Calculated properties

BaSrTi2O6 (P4/mmm) by G0W0 with the Bethe-Salpeter equation (from r²SCAN) (remark: estimated for the indirect exciton, with the direct one at 3.44 eV) => calculated optical gap by G0W0 and the Bethe-Salpeter equation 3.22 eV; vs experiment: Ba0.5Sr0.5TiO3 (alloy, Pm-3m): optical gap 3.96 eV (film)
Si2AsP (P-6m2), temperature: 300 by Boltzmann equation in r²SCAN+rVV10 => mean lattice thermal conductivity at 300 K by the Boltzmann equation in r2SCAN 71.38 W/(m K), lattice thermal conductivity in its worst direction at 300 K by the Boltzmann equation in r2SCAN 2.50 W/(m K), ratio of the lattice thermal conductivity in r2SCAN with dispersion forces at 300 K in the best direction to that in the worst 42.4, mean width of the phonons, as a share of their frequency, in r2SCAN with dispersion forces at 300 K 0.3 %, share of the lattice thermal conductivity that is tunnelling between modes at 300 K by the Boltzmann equation in r2SCAN 0.04 %
KSi2P3 (C2/c) by r2SCAN => volume 23 Å³/atom; vs experiment: volume 22.44 Å³/atom (296 K, diffraction)
BOF (Pca21), gap: G0W0, wavelength: 308, thickness: 500 by r²SCAN with independent particles and G0W0's gap, at long wavelengths => long-wave refractive index by independent particles 1.43, long-wave birefringence by independent particles 0.012
As1 In1 O6 Si1 (P312), temperature: 300 by HSE06 => lattice thermal conductivity in its best direction at 300 K by the Boltzmann equation in HSE06 22.17 W/(m K), mean lattice thermal conductivity with one isotope of each element at 300 K by the Boltzmann equation in HSE06 20.23 W/(m K), share of the heat-carrying phonons' scattering that is by four-phonon collisions at 300 K by the Boltzmann equation in HSE06 3.2 %, free path beyond which half of the heat is carried at 300 K by the Boltzmann equation in HSE06 67.5 nm, lattice thermal conductivity along a at 300 K by the Boltzmann equation in HSE06 22.17 W/(m K), lattice thermal conductivity along b at 300 K by the Boltzmann equation in HSE06 22.17 W/(m K)
Sc3Zr2Mo4C9 (R-3m) by r2SCAN => net magnetic moment 0.0 μB/atom
Bi1 K1 Pt1 (P-6m2) by r²SCAN+rVV10 => volume 31 Å³/atom
β1-NiZn(100), without spin polarization by r2SCAN => surface energy 2.0 J/m2
h-W$_2$N$_3$ by r2SCAN => ratio of the second-greatest to the greatest of the three principal plasma energies 1, share of sunlight that a flat surface absorbs 63 %, transmittance of daylight through a film 10 nm thick 46 %, plasmonic quality −ε1/ε2 at 633 nm 0.00, reflectance at 633 nm 34 %, contrast of the reflectance between polarisations at 633 nm 13 points
ordered Mg$_{0.5}$Hg$_{0.5}$SnAs$_2$ (I-4) by HSE06 => calculated least direct gap 0.46 eV
B1 Be1 Zr1 (P6$_3$/mmc) by phonons alone in r²SCAN, at 300 K => mean free path of electrons at 300 K in r2SCAN 7.5 nm
Sr21Nd6O26 (I4/mmm), (103) surface by r2SCAN => surface energy 0.7 J/m2